DFT results

Formula  Symmetry  Case  Method  Remark  Ionization energy [eV]  measured
open-framework silicon (Si24)  -  (001) surface plane, film thickness: 6.4 Å, termination: H  r2SCAN meta-GGA  -  4.69  -
GeSi3  P2/m  (001) surface, 13.5 Å film, hydrogen-capped  HSE06@PBE  -  4.78  -
rhombohedral ordered Cd0.2Zn0.8Se  R3m, #160  (11-20) surface plane, 8.2 Å thick film  r2SCAN meta-GGA  -  6.03  -
Ga5P2As2Sb  Imm2  (100) surface, 8.0 Å film  r2SCAN meta-GGA  -  4.87  -
tetragonal ordered Sc0.8In0.2N  I4/mmm, #139  (110) surface plane, 6.8 Å thick film  r2SCAN meta-GGA  -  3.94  -
wurtzite ZnO  P63mc  (10-10) surface, 11.2 Å film  HSE06@PBE  -  7.34  ionisation energy = 7.82 eV ((10-10) face)
rhombohedral ordered GaTe0.5Se0.5  R3m, #160  two-dimensional (2D) nanosheet, 2 monolayers  DFT-LDA  doubtful  4.94  -
orthorhombic germanium monosulfide  -  two-dimensional (2D) nanosheet, 1 layer thick  rev-vdW-DF2  -  5.14  GeS (orthorhombic (GeS-type, Pnma)): ionisation energy = 5.7 eV (photoemission)
CuPt-ordered InAs0.5Sb0.5  R3m, #160  (11-20) surface plane, 4.5 Å thick film  DFT (PBE)  -  4.85  -
monoclinic ZrHf2S3Se3  Cm, #8  two-dimensional (2D) nanosheet, 2 monolayers  r2SCAN meta-GGA  doubtful  6.00  -
zinc-blende Sn0.5Ge0.5  -  (110) surface plane, film thickness: 6.5 Å, termination: H  DFT (PBEsol)  -  4.59  -
alpha-quartz SiO2  P3121  (0001) surface, 9.2 Å film  DFT (PBEsol)  -  8.39  SiO2 (amorphous): ionisation energy = 9.4 eV
tetragonal In3As2Sb  I-4m2, #119  (100) surface plane, 6.6 Å thick film  DFT (PBEsol)  -  4.71  -
orthorhombic HfSiO4 (hafnium silicate)  Cmmm, #65  (010) surface plane, 13.0 Å thick film  r2SCAN meta-GGA  -  7.49  -
monoclinic Bi3SbSe2Te4  Cm, #8  two-dimensional (2D) nanosheet, 2 monolayers  HSEsol  doubtful  5.97  -
Mg2CdHgTe4  Cm  (010) surface, 7.0 Å film  HSE06@PBE  -  5.86  -
w-aluminum nitride  -  (10-10) surface plane, 8.1 Å thick film  DFT (PBEsol)  -  5.71  AlN (P63mc): ionisation energy = 9.5 eV (air-exposed epitaxial film, unchanged after sputter and anneal, synchrotron ARUPS)
monoclinic PbGeO2  Pc, #7  two-dimensional (2D) nanosheet, 2 monolayers  r2SCAN+rVV10  -  4.75  -
zinc-blende CdTe  F-43m  (110) surface, 13.8 Å film  revTPSS  -  5.28  ionisation energy = 5.78 eV ((110) face, photothreshold)
trigonal Ga3PAs2  P3m1, #156  (11-20) surface plane, 3.9 Å thick film  r2SCAN+D3(BJ)  -  5.60  -
rhombohedral ZnCl2 (zinc chloride)  R-3m, #166  two-dimensional (2D) nanosheet, 2 monolayers  DFT-LDA  -  7.97  -
rhombohedral TiZrHfS6  R3, #146  two-dimensional (2D) nanosheet, 1 layer thick  PBE+D3(BJ)  -  6.17  -
orthorhombic AlGa2N3  Immm, #71  (010) surface plane, 4.2 Å thick film  DFT-LDA  -  4.82  -
rock-salt lead selenide  -  (001) surface plane, 9.2 Å thick film  WC  -  4.46  -